Task: estimate the PBE+U result for Eu2Os3B5 (C2, No. 5).
Answer: V/N 15 Å³ per atom
In the lab, it shows a volume of 14.34 Å³/atom (diffraction).

Q: What does SevenNet-l3i5 (machine-learned potential) give for Sr3Si2P4 (C2/c, No. 15)?
A: The V/N is 25 Å³ per atom.

Q: What does PET-OMat-S (machine-learned potential) give for MoNi2Cu (P-6m2)?
A: The V/N is 12 Å³ per atom.

Task: estimate the SevenNet-l3i5 (machine-learned potential) result for AuNi2Sn (P-6m2, No. 187).
Answer: V/N 17 Å³ per atom

Task: estimate the PET-OMat-S (machine-learned potential) result for ordered Sn0.5Ge0.5Te (R-3m, No. 166) (-0.8% biaxial strain in the (0001) plane).
Answer: V/N 30 Å³ per atom

Task: estimate the MACE-MPA-0 (machine-learned potential) result for Ba2GeMoO6 (P4/mmm).
Answer: V/N 13 Å³ per atom

Q: What does GGA-PBE give for V3Cr3B (Fd-3m, No. 227)?
A: The V/N is 12 Å³ per atom.

Q: What does LDA give for SrTiO3 (strontium titanium oxide) (P4mm, No. 99)?
A: The V/N is 12 Å³ per atom.
As measured, SrTiO3 (Pm-3m) has a volume of 11.91 Å³/atom (diffraction).

Q: What does GGA-PBE give for ZrCo6Ge3Si3 (P-6m2, No. 187)?
A: The V/N is 13 Å³ per atom.

Task: estimate the rev-vdW-DF2 result for BaSnO2 (P4mm, No. 99).
Answer: V/N 18 Å³ per atom

Q: What does SevenNet-l3i5 (machine-learned potential) give for In2AlGaN4 (P3m1)?
A: The V/N is 14 Å³ per atom.

Task: estimate the GGA-PBEsol result for CaPbZrTiO6 (Pmm2).
Answer: V/N 13 Å³ per atom

Q: What does LDA give for CaCdNi4O8 (F-43m, No. 216)?
A: The V/N is 11 Å³ per atom.

Task: estimate the PET-OMat-S (machine-learned potential) result for CdIn2S4 (cadmium thioindate) (Aem2, No. 39).
Answer: V/N 27 Å³ per atom
When CdIn2S4 (Fd-3m) is measured, the volume is 22.48 Å³/atom (diffraction).

Task: estimate the PET-MAD-S 1.6 (machine-learned potential) result for AgAu3Se2 (R-3m).
Answer: V/N 21 Å³ per atom

Task: estimate the GGA-PBEsol result for YbGeP2 (P3m1, No. 156) (at 4 GPa).
Answer: V/N 19 Å³ per atom